Computed values

## monoclinic germanium phosphide (C2/m)
rev-vdW-DF2 results
volume per atom: 21 Å³/atom
observed: volume 20.75 Å³/atom (90 K, diffraction)

## ordered Sn0.25Si0.75 (C2/m)
PET-OMat-S (machine-learned potential) results
volume per atom: 24 Å³/atom

## aluminum tantalate (P2/c), neutral tantalum vacancy defect (Vac_Ta), vs. pure elements, 24 atoms/cell
PBEsol results
formation energy E_f: 17.4 eV

## NaLi5 (P-62m)
PBEsol results
electronic density of states near the Fermi level (within about 0.4 eV): 0.477 states/eV per atom
highest Γ-point phonon frequency of the simulation cell: 292.7 cm^-1
unscreened plasma energy averaged over polarisation directions: 5.885 eV
Drude ħω_p (ab-plane component): 5.819 eV
bare c-axis plasma frequency ω_p,c: 6.015 eV
direction-averaged resistivity scaling figure of merit (ρ_0λ): 11.18 10⁻¹⁶ Ω m²

## Al5Cr (P6322)
PBE results
electronic density of states near the Fermi level (within about 0.4 eV): 0.318 states/eV per atom

## SnSi3Ge4 (Amm2), Sb substituting for Sn, under -2% of biaxial strain in the (001) plane, 1 in 4
AM05 results
substitution energy: 0.5 eV

## ordered GeS0.5Te0.125Se0.375 (Cm)
rev-vdW-DF2 results
volume per atom: 23 Å³/atom

## (10-10)-oriented w-boron nitride surface, film thickness 11.0 Å
non-SCC DFTB+LJ (tight binding) results
theoretical energy gap: 4.3 eV
observed: bulk BN (phase not stated): band gap 6.4 eV (300 K, indirect)

## (100)-oriented Co2Sb surface (P4/nmm), film thickness 7.4 Å
LDA results
electron work function: 4.6 eV

## AlN (Fm-3m), C substituting for N, 1 in 16
SevenNet-l3i5 (machine-learned potential) results
substitution energy: 3.9 eV

## WIrO5 (Amm2), tantalum atom occupying a tungsten lattice site (Ta_W), site fraction 1/4
r²SCAN results
substitution energy: -2.6 eV

## W4SSe7 (P3m1), neutral Se vacancy (site 6 of 7), 36-atom cell, from the pure elements
PET-MAD-S 1.6 (machine-learned potential) results
remark: doubtful: it includes the strain energy of another functional's geometry
formation energy E_f: 3.0 eV

## ZrO2 (Pca21), (100) surface, 5.3 Å film
PBEsol results
VBM depth below vacuum: 7.4 eV

## Ge3Si3N8 (R3), neutral Ge vacancy, 28-atom cell
PBE results
total magnetic moment per cell: 4 μB
maximum local spin moment: 0.832 μB

## (0001)-oriented SnCu3 surface (P63/mmc), film thickness 8.5 Å
PBEsol results
electronic density of states near the Fermi level (within about 0.2 eV): 0.283 states/eV per atom

## delta-gallium selenide (P63mc), iron atom occupying a gallium lattice site (Fe_Ga) (site 1 of 4), 4.17% Fe doping
LDA results
remark: doubtful: the moment doesn't fit the electron count, so bands are partly filled on this k-mesh
total magnetic moment per cell: 4.125 μB
maximum local spin moment: 3.449 μB

## NbS2 (P63/mmc), sheet, 2 layers
PBE results
electron work function: 6.2 eV

## Al2Ga2P3N (I-42m)
PW91 results
effective mass of electrons: 0.22 m_0

## Sn2Ag3Au3 (Amm2), nickel atom occupying a gold lattice site (Ni_Au) (site 2 of 2), site fraction 1/12
r²SCAN results
electronic density of states near the Fermi level (within about 0.4 eV): 0.302 states/eV per atom

## ordered Sn0.125Ge0.125Si0.75 (Amm2)
GFN1-xTB (tight binding) results
volume per atom: 23 Å³/atom

## CeS (Fm-3m), (110) surface, 7.9 Å film
PBEsol results
remark: doubtful
electronic density of states near the Fermi level (within about 0.2 eV): 3.378 states/eV per atom

## (010)-oriented RuTiO4 surface (Cmmm), film thickness 13.3 Å
r²SCAN results
net magnetic moment μ: 0.3 μ_B/atom

## Mg2H2O3 (P-3m1), sheet, 1 layer
PBE0@PBE results
CBM depth below vacuum: 0.6 eV

## (11-20)-oriented rhombohedral germanium selenide surface (R3m), film thickness 3.9 Å
MACE-MPA-0 (machine-learned potential) results
surface energy σ: 0.1 J m-2

## wurtzite indium nitride, oxygen atom occupying a nitrogen lattice site (O_N), site fraction 1/18
PBE results
lattice parameter along the a axis: 3.589 Å
lattice parameter c: 5.807 Å
mean distance between the dopant and its 4 nearest neighbours: 2.262 Å
relative change in volume per atom: 0.628 %

## CdI2-type hafnium diselenide, 2D sheet, 2 layers thick
PBE+D3(BJ) results
average nearest-neighbor distance ⟨d_NN⟩: 2.669 Å
height difference Δz between the highest and lowest atoms: 9.274 Å
mean interlayer spacing ⟨d⟩: 6.105 Å

## In3PAsSb (Imm2), (100) surface, 8.7 Å film
LDA results
VBM depth below vacuum: 4.9 eV

## (100)-oriented ordered PdGe0.5Si0.5 surface (P21), film thickness 9.9 Å
PBEsol results
electron work function: 4.6 eV

## ordered In0.75Ga0.25P0.75As0.25 (Pmm2)
LDA (VWN) results
theoretical largest spacing between adjacent energy levels near the Fermi level: 0.248 eV
theoretical energy separation between the highest filled and lowest empty states: 0.248 eV

## ordered Ba1.5Sr0.5HgBi2 (Cm)
MACE-MPA-0 (machine-learned potential) results
volume per atom: 40 Å³/atom

## MoTeSe (C2/m), 2D sheet, 1-layer
HSE06@PBE results
VBM depth below vacuum: 5.1 eV

## tungsten, slab model of the (110) surface, thickness of about 11 Å, with substitution of the outermost W by Ta
WC results
electronic density of states near the Fermi level (within about 0.2 eV): 0.591 states/eV per atom